CsKS (space group R-3m) was studied in vdW-DF, where its calculated lowest direct band-gap energy E_dir equals 2.154 eV.
Br6K2LaRb (space group R3) was studied in B1WC, where its calculated lowest direct band-gap energy E_dir equals 5.970 eV.
CaMg5P4 (space group P-3m1) (+2.4% biaxial strain in the (0001) plane, other dimensions held) was studied in DD-r²SCANH, where its calculated lowest direct band-gap energy E_dir equals 2.892 eV.
Within r²SCAN+D3(BJ), Au2BrI (space group P-421m) (at 2 GPa) is found to have a calculated lowest direct band-gap energy E_dir of 1.746 eV.
C2CaN2Se2 (space group C2/c) was studied in GW (G0W0 from r²SCAN), where its calculated lowest direct band-gap energy E_dir equals 5.421 eV.
Within r²SCAN, Ba2O6SrW (space group Fm-3m) (on the lattice of Ba2SrSeO6) is found to have a calculated lowest direct band-gap energy E_dir of 3.470 eV.
CaNa2SSnTe3 (space group Cm) (+3% biaxial strain in the (100) plane) was studied in B3LYP, where its calculated lowest direct band-gap energy E_dir equals 2.130 eV.
Within RS-DDH, AcKSe2 (space group R-3m) is found to have a calculated lowest direct band-gap energy E_dir of 4.139 eV.
Within DFT-LDA, BrCl2Ga (space group C2/m) is found to have a calculated lowest direct band-gap energy E_dir of 3.386 eV.
BaIrRhO6 (space group P312) (+1% uniaxial strain along [0001], other dimensions held) was studied in HSE (remark: doubtful), where its calculated lowest direct band-gap energy E_dir equals 0.729 eV.
Within rSCAN, Cu2LuO2ScSe2 (space group P4mm) is found to have a calculated lowest direct band-gap energy E_dir of 1.599 eV.
Within DFT-LDA, MgZnO2 (space group P-6m2) is found to have a calculated lowest direct band-gap energy E_dir of 1.905 eV. In experiments on MgZnO2 (alloy, P63mc), the band gap is 4.5 eV (film).
Within DFT-LDA, TiSiC2 (space group P-4m2) (+2.4% uniaxial strain along [100]) is found to have a calculated lowest direct band-gap energy E_dir of 0.400 eV.
Within WC, BrCaCsI3Rb (space group Imm2) is found to have a calculated lowest direct band-gap energy E_dir of 3.840 eV.
YZn3P3 (space group P63/mmc) was studied in r²SCAN+rVV10, where its calculated lowest direct band-gap energy E_dir equals 1.470 eV.
Within DSH, Al3As6GaIn2 (space group P31m) is found to have a calculated lowest direct band-gap energy E_dir of 1.772 eV.
Within AM05, magnesium aluminum oxide spinel is found to have a calculated lowest direct band-gap energy E_dir of 5.420 eV.
Within TPSS, GeSb4Se7 (space group P-3m1) (remark: doubtful: the gap is so narrow that the bands may be crossed or inverted) is found to have a calculated lowest direct band-gap energy E_dir of 0.104 eV.
Within N12, brookite titania (space group Pbca) is found to have a calculated lowest direct band-gap energy E_dir of 2.333 eV. In the lab, it shows a band gap of 3.2 eV (brookite).
La2CuAsS5 (space group Ima2) (on the lattice of La2CuSbS5) was studied in HISS, where its calculated lowest direct band-gap energy E_dir equals 3.061 eV.
Zn2GeS4 (space group I-42m) was studied in vdW-DF-cx, where its calculated lowest direct band-gap energy E_dir equals 2.420 eV.
Ba2SSe (space group R3m) was studied in LC-ωPBE, where its calculated lowest direct band-gap energy E_dir equals 8.094 eV.
Within sX-LDA, KNbO4Rb2 (space group I-42m) is found to have a calculated lowest direct band-gap energy E_dir of 4.634 eV.
Within HSE, CaMgO6Sn2 (space group Imm2) is found to have a calculated lowest direct band-gap energy E_dir of 3.642 eV.